DFT results

1. AlAsB3N3 [#6]: MS-B86bl density of states N(E) averaged over approximately EF ± 0.4 eV 0.144 states/eV per atom
2. L12 CrPt3 [#221], substitutional Ru impurity at the Cr site, substitution level 1/8: r2SCAN meta-GGA density of states N(E) averaged over approximately EF ± 0.4 eV 1.101 states/eV per atom, spin polarisation in the vicinity of the Fermi level 45.79 %, largest local magnetic moment (spin contribution) 3.245 μ_B
3. Pd2PtSn2 [Cmc21], (100) surface, 8.6 Å film: DFT-LDA (remark: doubtful: it includes the strain energy of another functional's geometry) E_surf 1.6 J m⁻²
4. Ni3RhSi2(010) surface [#26], thickness t = 13.8 Å: r2SCAN meta-GGA average nearest-neighbour interatomic distance 2.273 angstrom, slab thickness between the outermost nuclei 12.37 angstrom, shortest interatomic distance 2.192 angstrom
5. NbSeSi [#129], substitutional Zn impurity at the Si site, substitution level 1/8: DFT-LDA (remark: doubtful: it includes the strain energy of another functional's geometry) substitutional energy 0.7 eV
6. HgCr2Se4 [I41/amd], Au substituting for Hg, 1 in 4: DFT (PBEsol) substitutional energy 0.5 eV
7. chalcopyrite As2SiZn, substitutional Nb impurity at the Zn site, substitution level 1/10: HSE06 hybrid DFT computed largest spacing between adjacent energy levels near the Fermi level 0.606 eV, computed HOMO-LUMO energy gap ΔEHL 0.606 eV, total spin magnetic moment of the cell 1 μ_B, largest local magnetic moment (spin contribution) 0.641 μ_B; vs expt.: undoped As2SiZn (I-42d): band gap = 1.7 eV
8. BaP2Pt2Y(11-20) surface [#164], thickness t = 8.2 Å: v2-sregTM work function Φ 3.7 eV
9. BeZn2Te3 [Imm2], (100) surface, 6.3 Å film: HSE12 ionization potential (IP) 6.0 eV
10. Fe9NiPt2 [#123], neutral Ni vacancy, 48-atom supercell: DFT (PBEsol) density of states N(E) averaged over approximately EF ± 0.4 eV 1.215 states/eV per atom, spin polarisation in the vicinity of the Fermi level -29.81 %, total spin magnetic moment of the cell 98.15 μ_B, largest local magnetic moment (spin contribution) 2.704 μ_B
11. BaCuSn [#187]: r²SCAN+SOC density of states N(E) averaged over approximately EF ± 0.4 eV 0.663 states/eV per atom
12. Nb4AsP3 [Cm], Te substituting for As (site 1 of 2), 1 in 4: r2SCAN meta-GGA (remark: doubtful: the average over energy may be far from the value at the Fermi level itself, and can even change the other way) density of states N(E) averaged over approximately EF ± 0.4 eV 0.274 states/eV per atom